Calculated properties

Calculations on Al1 Li1 O2 (P4_12_12) (+1.6% isotropic strain within the (001) plane) with PBE yield an average electron effective mass of 0.46 mₑ.
Calculations on Co2Ni2VSi3 (Pm) with r²SCAN (remark: doubtful: it includes the strain energy of another functional's geometry) yield a formation energy of -0.34 eV atom⁻¹.
Calculations on SnSi4C5 (P3m1) (+1.6% biaxial strain in the (0001) plane) with LDA yield a lowest q = 0 optical phonon frequency ν_opt (minus sign if imaginary) of 111.4 cm-1.
Calculations on Si4 Ti1 V1 (Amm2) with PBEsol (remark: doubtful: it includes the strain energy of another functional's geometry) yield a formation energy of -0.52 eV atom⁻¹.
Calculations on Co1 Cu3 (Fm-3m) with PBE (remark: not the ground state) yield a density of states within about 0.2 eV of the Fermi energy of 1.438 states/eV per atom, a Fermi-surface average of vF of 1.860 10⁵ m/s, a spin polarization P close to the Fermi level of -76.12 %, a C11 of 141.7 GPa, a C12 of 142.3 GPa and a C44 of 104.1 GPa.
With r²SCAN, we obtain for Li2FeTe2 (P-4m2) (spins ferromagnetic) a density of states within about 0.4 eV of the Fermi energy of 0.334 states/eV per atom, a spin polarization P close to the Fermi level of -91.24 % and a maximum local spin moment of 3.475 μ_B.
Calculations on Al2 Cl2 Cu2 P1 Sb1 (C2) (-0.8% isotropic strain within the (100) plane) with GLLB-SC yield a calculated minimum direct band gap of 2.680 eV.
With PBE, we obtain for cotunnite-type CaH2 (Pnma) (-0.8% biaxial strain in the (010) plane) (remark: without LO-TO splitting) a maximum zone-center phonon frequency (no LO-TO splitting) of 1132 cm-1.
With PBE, we obtain for Ru3Co2Cu (Pm) (-1% uniaxial strain along [010]) a maximum first-shell bond length around cobalt of 2.741 Å and an average transverse strain of 0.295 %.
Calculations on C5 Ta3 V2 (C2/m) with rVV10 yield a density of states within about 0.2 eV of the Fermi energy of 0.485 states/eV per atom.
With LDA, we obtain for HfZr3C2N2 (Cm) a shortest C–X distance (X in the first shell) of 2.257 Å and a maximum first-shell bond length around carbon of 2.310 Å.
Calculations on MnB2ZrO6 (R-3) (on the lattice of MgB2ZrO6) with PBEsol yield a maximum local spin moment of 4.366 μ_B.
With PBE, we obtain for C1 Nb1 (P6_3/mmc) (under 10 GPa) a mass per unit volume of 6.895 g/cm³, an average nearest-neighbour interatomic distance of 2.103 Å and a minimum distance from Nb to any other atom of 2.103 Å. Experiment gives C1 Nb1 (cubic, Fm-3m) at ambient pressure a density of 7.82 g/cm³ (theoretical (fully dense)).
With PBE, we obtain for a 2D slab of S2 Te2 V1 W1 (remark: doubtful) an electron work function of 4.64 eV.
Calculations on ordered W0.5Mo0.5O3 (P4/nmm) (+0.5% isotropic strain within the (001) plane) with r²SCAN yield an ε⊥ (normal to the (001) plane) of -0.530 %.
Calculations on Gd1 In5 Rh1 (P4/mmm) with PBEsol yield a density of states within about 0.2 eV of the Fermi energy of 0.404 states/eV per atom, a spin polarization P close to the Fermi level of -28.66 % and a maximum local spin moment of 6.770 μ_B.
Calculations on Cr6CdGe (Pm-3) with MACE-MPA-0 (machine-learned potential) yield a lowest q = 0 optical phonon frequency ν_opt (minus sign if imaginary) of 99.12 cm-1.
With PBE, we obtain for a 2D slab of Bi5 Sb1 Se9 an ionization potential (IP) of 5.83 eV.
Calculations on Hf1 Pt2 Se6 (P-3m1) (ε_[1-100] = -1%, uniaxial) with PBE+D3(BJ) yield an average transverse strain of 0.328 %.
Calculations on demicheleite-(I) (BiSI) with LDA yield a volume of 28.4 A^3/atom. In experiments on BiSI (Pnma), the volume is 29.62 Å³/atom (diffraction).
Calculations on Cs (Im-3m) with MS2 yield a volume of 120.1 A^3/atom. As measured, it has a volume of 111.66 Å³/atom (78 K, diffraction).
Calculations on Ga3N2P (P3m1) with PBE (remark: doubtful: it includes the strain energy of another functional's geometry) yield a formation energy of -0.16 eV atom⁻¹.
With SevenNet-l3i5 (machine-learned potential), we obtain for Ga2GeSiO7 (Cm) (remark: doubtful: it relaxed to a cell whose proportions differ from the given one's by over 8%) a lowest q = 0 optical phonon frequency ν_opt (minus sign if imaginary) of -36.35 cm-1.
Calculations on L12 TiPt3 (Pm-3m) with PBE (remark: doubtful) yield a density of states within about 0.2 eV of the Fermi energy of 0.359 states/eV per atom.
Calculations on Hf3ZrC2N2 (C2/m) (+1.2% biaxial strain in the (001) plane) with PET-OMat-S (machine-learned potential) yield a volume of 12.5 A^3/atom.
Calculations on zinc-blende GaAs (+1% isotropic strain within the (001) plane) with r2SCAN0 yield a calculated bandgap of 1.64 eV. As measured, unstrained GaAs (sphalerite, F-43m) has a band gap of 1.43 eV (at Γ).
With PBEsol, we obtain for Al2 As3 In1 (C222) (ε_[010] = +0.8%, uniaxial) an a-axis lattice constant of 5.796 Å, a b lattice parameter of 17.56 Å, a lattice parameter c of 5.793 Å, a mass per unit volume of 4.435 g/cm³, an average nearest-neighbour interatomic distance of 2.493 Å and a shortest Al–X distance (X in the first shell) of 2.466 Å.
Calculations on In1 N3 Sc2 (C2/m) (ε_[001] = -1.5%, uniaxial) with PBEsol yield an a-axis lattice constant of 16.64 Å, a b lattice parameter of 3.224 Å, a lattice parameter c of 5.477 Å, a mass per unit volume of 5.899 g/cm³, an average nearest-neighbour interatomic distance of 2.224 Å and a shortest In–X distance (X in the first shell) of 2.276 Å.
With PBE+D4, we obtain for ordered In0.25Al0.75N (P3m1) (under 6 GPa) an orientationally averaged effective hole mass (harmonic average) of 0.730 mₑ.
Calculations on Se2 Zr1 (P-3m1) with HSE06 (remark: doubtful: the step to a band edge, which was taken from another method's bands, may not hold here) yield a calculated bandgap of 0.62 eV. Measurements on it find a band gap of 1.2 eV.
With SCAN, we obtain for ordered Sn0.25Ge0.5Si0.25O2 (Imm2) (remark: doubtful: it includes the strain energy of another functional's geometry) a formation energy of -2.08 eV atom⁻¹.
With AM05, we obtain for ordered Sn0.5Ge0.5 (P3m1) (-1.2% isotropic strain within the (0001) plane) a density of states within about 0.2 eV of the Fermi energy of 0.105 states/eV per atom.